Simulation summary

At the DFT (PBEsol) level, La2BiAlO6 in Fm-3m, no. 225 shows an effective mass of electrons of 0.71 m₀.

According to DFT (PBE), Sc2InGaO6 in R3, no. 146 has an effective mass of electrons of 0.38 m₀.

At the PBE+D3(BJ) level, wurtzite CdSe shows a mean atomic volume of 29 Å³ per atom. When it is measured, the volume is 28.05 Å³/atom (diffraction).

According to PBE+D3, Cs2SrGeI6 in P4/mmm, no. 123 (at 1.5 GPa) has a mean atomic volume of 45 Å³ per atom.

According to DFT (PBE), HoMn9In2 in P63/mmc, no. 194 has a mean atomic volume of 15 Å³ per atom.

At the DFT (PBEsol) level, δ-NbN (remark: doubtful) shows a mean atomic volume of 10 Å³ per atom. In the lab, it shows a volume of 10.57 Å³/atom (diffraction).

According to DFT (r2SCAN), KIn2CP in P4mm, no. 99 (-2.25% biaxial strain parallel to (110), zero out-of-plane strain) has an average distance from each atom to its closest neighbor of 2.471 Å, a minimum distance from P to its nearest neighbors of 2.694 Å and a distance from P to its farthest first-shell neighbor of 2.694 Å.

At the DFT (PBE) level, AuSb2 in Fm-3m, no. 225 shows a Fermi velocity averaged over the Fermi surface of 11.11 10⁵ m/s, an elastic stiffness coefficient c11 of 86.32 GPa, an elastic stiffness coefficient c12 of 64.48 GPa and an elastic stiffness coefficient c44 of -3.23 GPa.

According to DFT-LDA, umangite (Cu3Se2) (ε_biax = -1% in the (001) plane) has a mean density of states in a window of roughly ±0.2 eV centred on EF of 0.818 states/eV per atom.

At the PET-OMat-S (machine-learned potential) level, calcite-type AlBO3 in R-3c, no. 167 shows a mean atomic volume of 8 Å³ per atom. When AlBO3 (R-3c) is measured, the volume is 7.91 Å³/atom (diffraction).

According to DFT (PBE), PbSi2Ge3 in C2221, no. 20 has a mean atomic volume of 25 Å³ per atom.

At the DFT (PBEsol) level, ZrMoN2 in R-3m, no. 166 shows a mean density of states in a window of roughly ±0.2 eV centred on EF of 0.548 states/eV per atom and a Fermi velocity averaged over the Fermi surface of 4.755 10⁵ m/s.

At the DFT (PBEsol) level, AsTaO4 in Cmmm, no. 65 shows a computed minimum direct band gap of 1.230 eV.

At the rSCAN level, SiGeO4 in Cmmm shows a mean atomic volume of 9 Å³ per atom.

At the DFT (PBEsol) level, Sr2GaSbO6 in Fm-3m (remark: doubtful) shows a hole effective mass (harmonic mean over directions) of 0.955 m₀.

At the DFT (PBEsol) level, CoNbO4 in Cmmm, no. 65 (at 10 GPa) shows a mean atomic volume of 10 Å³ per atom. In experiments on CoNbO4 (C2/m) at ambient pressure, the volume is 11.76 Å³/atom (diffraction).

At the LAK level, InGaNAs in R3m shows a mean density of states in a window of roughly ±0.2 eV centred on EF of 0.068 states/eV per atom.

At the PBE+D3(BJ) level, ZrTe2 in P-3m1, no. 164 (ε_biax = +2.25% in the (0001) plane) shows a mean density of states in a window of roughly ±0.2 eV centred on EF of 0.311 states/eV per atom, a Fermi velocity averaged over the Fermi surface of 4.701 10⁵ m/s, a strain-induced change in total energy of 7.130 meV atom⁻¹ and an average in-plane stress (tensile positive) of 1.737 GPa.

According to PET-MAD-S 1.6 (machine-learned potential), Zr3NbTi4Si8 in Pmm2 (+1.6% biaxial strain in the (010) plane) has a strain-induced change in total energy of 4.302 meV atom⁻¹ and an average in-plane stress (tensile positive) of 2.593 GPa.

At the PET-OMat-S (machine-learned potential) level, Pd4InBi in P-6m2, no. 187 shows a bulk modulus B0 of 117 GPa.

At the DFT (PBE) level, dolomite-type MgCdC2O6 in R-3 shows a mean atomic volume of 11 Å³ per atom. Measurements on MgCdC2O6 (R-3) find a volume of 10.30 Å³/atom (diffraction).

At the SevenNet-0 (machine-learned potential) level, Na3CuO3 in P42/mnm, no. 136 (ε_biax = +0.75% in the (110) plane) shows a strain-induced change in total energy of 0.527 meV atom⁻¹ and an average in-plane stress (tensile positive) of 0.806 GPa.

According to DFT (PBE), PdFe2 in P-3m1, no. 164 has a net magnetic moment μ of 2.0 μ_B/atom.

According to DFT (PBEsol), InGaAl2Se6 in P-3m1, no. 164 has a volumetric mass density of 5.035 g/cc, an average distance from each atom to its closest neighbor of 2.524 Å, a lattice parameter a of 3.844 Å, a c lattice constant of 18.35 Å and an average Se-site bond length (first coordination sphere) of 2.537 Å.